Computed values

AlSbSeTe2 (R3m) was studied in DFT (LDA) (remark: without LO-TO splitting), where its highest phonon wavenumber at q = 0 (without LO–TO splitting) equals 294 cm-1.
half-Heusler TiPtGe (F-43m) was studied in DFT-PBEsol (remark: without LO-TO splitting), where its highest phonon wavenumber at q = 0 (without LO–TO splitting) equals 247 cm-1.
Within BLYP, rock-salt ScS ((110) plane strained biaxially by -1.5%) (remark: without LO-TO splitting) is found to have a highest phonon wavenumber at q = 0 (without LO–TO splitting) of 301 cm-1.
Within DFT-r2SCAN, rhombohedral Al2NP (R3m) (remark: without LO-TO splitting) is found to have a highest phonon wavenumber at q = 0 (without LO–TO splitting) of 658 cm-1.
cubic FeTi (Pm-3m) was studied in DFT-r2SCAN (remark: without LO-TO splitting), where its highest phonon wavenumber at q = 0 (without LO–TO splitting) equals 260 cm-1.
Within DFT (LDA), trigonal GeSSe (P3m1) (lattice parameters set to SnSSe values) (remark: without LO-TO splitting) is found to have a highest phonon wavenumber at q = 0 (without LO–TO splitting) of 308 cm-1.
Within SevenNet-l3i5 (machine-learned potential), Y4AlGaN6 (Cm) (remark: without LO-TO splitting) is found to have a highest phonon wavenumber at q = 0 (without LO–TO splitting) of 691 cm-1.
tetragonal PdPtFeMn (P4mm) was studied in MACE-MPA-0 (machine-learned potential) (remark: not the ground state; without LO-TO splitting), where its highest phonon wavenumber at q = 0 (without LO–TO splitting) equals 230 cm-1.
Within PET-OMat-S (machine-learned potential), orthorhombic PdLi2O2 (Immm) (+3% biaxial strain parallel to (100), zero out-of-plane strain) (remark: without LO-TO splitting) is found to have a highest phonon wavenumber at q = 0 (without LO–TO splitting) of 512 cm-1.
fluorite-type Al2Pt (Fm-3m) ((001) plane strained biaxially by -2%) was studied in PET-OMAD-S (machine-learned potential) (remark: without LO-TO splitting), where its highest phonon wavenumber at q = 0 (without LO–TO splitting) equals 317 cm-1.
Within MACE-MPA-0 (machine-learned potential), tetragonal NbZrPbSrO6 (I-4) (remark: without LO-TO splitting) is found to have a highest phonon wavenumber at q = 0 (without LO–TO splitting) of 635 cm-1.
Within PET-OMat-S (machine-learned potential), SiGe (P63/mmc) (-2.4% uniaxial strain along [11-20]) (remark: without LO-TO splitting) is found to have a highest phonon wavenumber at q = 0 (without LO–TO splitting) of 461 cm-1. Measurements on Si0.5Ge0.5 (diamond-type random alloy, Fd-3m) find a highest zone-centre phonon of 490 cm⁻¹ (film, 300 K, Raman scattering).
Within PET-OMAD-S (machine-learned potential), InGa2AsBi2 (Cm) (remark: without LO-TO splitting) is found to have a highest phonon wavenumber at q = 0 (without LO–TO splitting) of 230 cm-1.
orthorhombic In4Ta3Zr3 (Amm2) was studied in PET-OMat-S (machine-learned potential) (remark: without LO-TO splitting), where its highest phonon wavenumber at q = 0 (without LO–TO splitting) equals 237 cm-1.
Within DFT-PBEsol, zinc-blende ZnS (F-43m) (under uniaxial strain of +1.5% in the [111] direction, other dimensions fixed) (remark: without LO-TO splitting) is found to have a highest phonon wavenumber at q = 0 (without LO–TO splitting) of 274 cm-1. In experiments on unstrained ZnS (F-43m), the highest zone-centre phonon is 277 cm⁻¹ (Raman scattering at room temperature).
Within PET-OMat-S (machine-learned potential), monoclinic Mo3Ta2HfC6 (Pm) (remark: without LO-TO splitting) is found to have a highest phonon wavenumber at q = 0 (without LO–TO splitting) of 673 cm-1.
Within MACE-MPA-0 (machine-learned potential), rhombohedral Ni3ISn2N (R3m) (remark: without LO-TO splitting) is found to have a highest phonon wavenumber at q = 0 (without LO–TO splitting) of 478 cm-1.
Within DFT-PBEsol, an isolated sheet of Ge2CO2 (strained +1.5% along both in-plane axes) (remark: without LO-TO splitting) is found to have a highest phonon wavenumber at q = 0 (without LO–TO splitting) of 799 cm-1.
Within PET-OMat-S (machine-learned potential), monoclinic SnSi9C2 (Cm) (remark: without LO-TO splitting) is found to have a highest phonon wavenumber at q = 0 (without LO–TO splitting) of 711 cm-1.
hexagonal-diamond Ge (P63/mmc) (+1.5% biaxial strain in the (0001) plane, other dimensions held) was studied in DFT-PBEsol (remark: doubtful; without LO-TO splitting), where its highest phonon wavenumber at q = 0 (without LO–TO splitting) equals 285 cm-1. In the lab, unstrained Ge (4-layer polytype, P63/mmc) shows a highest zone-centre phonon of 299 cm⁻¹ (powder, Raman).
monoclinic Fe7Mn (P2/m) was studied in MEAM (force field) (remark: without LO-TO splitting), where its highest phonon wavenumber at q = 0 (without LO–TO splitting) equals 273 cm-1.
rhombohedral CdSrF4 (R-3m) (P = 4 GPa) was studied in DFT-PBEsol (remark: without LO-TO splitting), where its highest phonon wavenumber at q = 0 (without LO–TO splitting) equals 353 cm-1.
monoclinic V2MgO6 (C2/m) (P = 4 GPa) was studied in DFT-PBEsol (remark: without LO-TO splitting), where its highest phonon wavenumber at q = 0 (without LO–TO splitting) equals 928 cm-1. As measured, V2MgO6 (C2/m) at ambient pressure has a highest zone-centre phonon of 925 cm⁻¹ (powder, Raman).
orthorhombic Ta5Zr2HfSi4 (Cmm2) was studied in MACE-MPA-0 (machine-learned potential) (remark: without LO-TO splitting), where its highest phonon wavenumber at q = 0 (without LO–TO splitting) equals 315 cm-1.
Within DFT-PBEsol, LiMgPdSn (F-43m) (remark: without LO-TO splitting) is found to have a highest phonon wavenumber at q = 0 (without LO–TO splitting) of 351 cm-1.
HfSn3S3Se5 (Pm) was studied in PET-OMat-S+D3(BJ) (machine-learned potential) (remark: without LO-TO splitting), where its highest phonon wavenumber at q = 0 (without LO–TO splitting) equals 310 cm-1.
white tin (Sn) ((001) plane strained biaxially by -1%) was studied in DFT-PBEsol (remark: without LO-TO splitting), where its highest phonon wavenumber at q = 0 (without LO–TO splitting) equals 139 cm-1. In the lab, Sn (β-Sn, I41/amd) shows a highest zone-centre phonon of 126.6 cm⁻¹ (Γ5 mode, zero-pressure value of fit to pressure data, Raman spectroscopy).
CaPd2As2 (I4/mmm) was studied in PET-OMat-S (machine-learned potential) (remark: without LO-TO splitting), where its highest phonon wavenumber at q = 0 (without LO–TO splitting) equals 229 cm-1.
Within DFT-PBEsol, rhombohedral Al2O3 (R-3) (under uniaxial strain of +2% in the [0001] direction, other dimensions fixed) (remark: without LO-TO splitting) is found to have a highest phonon wavenumber at q = 0 (without LO–TO splitting) of 710 cm-1. Measurements on unstrained Al2O3 (corundum, R-3c) find a highest zone-centre phonon of 751 cm⁻¹ (ceramic, Raman backscattering).
HfGeSi2O8 (I-4m2) was studied in DFT-PBEsol (remark: without LO-TO splitting), where its highest phonon wavenumber at q = 0 (without LO–TO splitting) equals 1067 cm-1.
hexagonal ReTiSi (P-62m) (uniaxially strained by +1% along [0001]) was studied in DFT-r2SCAN (remark: without LO-TO splitting), where its highest phonon wavenumber at q = 0 (without LO–TO splitting) equals 481 cm-1.
Within DFT-PBE, tetragonal TaSiC2 (P-4m2) (remark: without LO-TO splitting) is found to have a highest phonon wavenumber at q = 0 (without LO–TO splitting) of 710 cm-1.